Calculated properties

According to r2SCAN+D3(BJ), SiP (#166) has an atomic volume of 20 A^3/atom. Experiment gives SiP (Cmc21) a volume of 20.64 Å³/atom (293 K, diffraction). According to DFT (PBEsol), Ta4Nb3 (#139) has an atomic volume of 18 A^3/atom. According to r2SCAN meta-GGA, InTe-II (biaxially strained by -1.2% in the (111) plane) has an atomic volume of 30 A^3/atom. In the lab, unstrained InTe (Fm-3m) shows a volume of 29.22 Å³/atom (diffraction). According to DFT (PBEsol), Li2TaNbO6 (#1) has an atomic volume of 12 A^3/atom. According to TM, Ta3AlC2 MAX phase (P = 16 GPa) has an atomic volume of 12 A^3/atom. In experiments on Ta3AlC2 (P63/mmc) at ambient pressure, the volume is 13.32 Å³/atom (293 K, diffraction). According to MACE-MPA-0 (machine-learned potential), CaAg2 (#74) has an atomic volume of 24 A^3/atom. Experiment gives it a volume of 23.05 Å³/atom (diffraction). According to DFT (PBEsol), Ag2Ga2S3Te (#5) (biaxially strained by -3% in the (001) plane) has an atomic volume of 22 A^3/atom. At the DFT (PBEsol) level, Na2TaBiO6 (#146) (P = 8 GPa) shows an atomic volume of 12 A^3/atom. According to PET-MAD-S 1.6 (machine-learned potential), PbHg2MgTeS3 (#1) has an atomic volume of 28 A^3/atom. According to PET-OMat-S (machine-learned potential), W3Rh5 (#38) (P = 4.5 GPa) has an atomic volume of 14 A^3/atom. According to PET-MAD-S 1.6 (machine-learned potential), CuPb2As3 (#9) (biaxially strained by +3% in the (010) plane) has an atomic volume of 28 A^3/atom. At the MACE-MPA-0 (machine-learned potential) level, BiGaO3 (#8) shows an atomic volume of 14 A^3/atom.